Calculated properties

hybrid DFT (HSE06) run on chromium titanium bromide (CrTiBr₆) [P3̄1c] finished: theoretical bandgap energy = 2.1 eV
hybrid DFT (HSE06) run on CrBr3 [C2/m] finished: theoretical bandgap energy = 2.9 eV [measured: CrBr3 (R-3): optical gap = 1.68 eV (4.2 K, optical absorption)]
DFT (r2SCAN) run on wolframite-type NiMoO₄ finished: theoretical bandgap energy = 1.8 eV [measured: band gap = 1.7 eV (polycrystal, 295 K, optical reflectance edge)]
r2SCAN+rVV10 run on magnesium boride (MgB₄) [Pnma] finished: theoretical bandgap energy = 0.4 eV
r2SCAN+U run on manganese vanadium oxide (Mn₂V₃O₈) [C2/m] finished: theoretical bandgap energy = 1.0 eV
DFT (r2SCAN) run on OsBe15Sn16As32 [P-4] finished: theoretical bandgap energy = 0.0 eV
hybrid DFT (HSE06) run on SrB₂S₄ [P2₁/c] finished: theoretical bandgap energy = 3.8 eV
DFT (r2SCAN) run on Sc2SnC [P63/mmc] finished: theoretical bandgap energy = 0.0 eV